DFT results

CdCl2-type nickel(II) iodide, two-dimensional structure, N = 3 layers / PBE+D3(BJ) (remark: not the ground state) / max. atomic spin moment ms 1.229 Bohr magnetons
orthorhombic F2INaO2 (Cmcm), mercury on the sodium site (Hg_Na), site fraction 1/4 / DFT (r2SCAN) / max. atomic spin moment ms 0.455 Bohr magnetons
CrSiTe3 (R-3) / DFT (LDA) / max. atomic spin moment ms 3.455 Bohr magnetons [measured: ordered moment = 2.8 μB (rhombohedral van der Waals layered, single crystal, for Cr, 2 K, isothermal magnetization)]
rhombohedral CdNiO2 (R-3m) / DFT-PBEsol / max. atomic spin moment ms 1.459 Bohr magnetons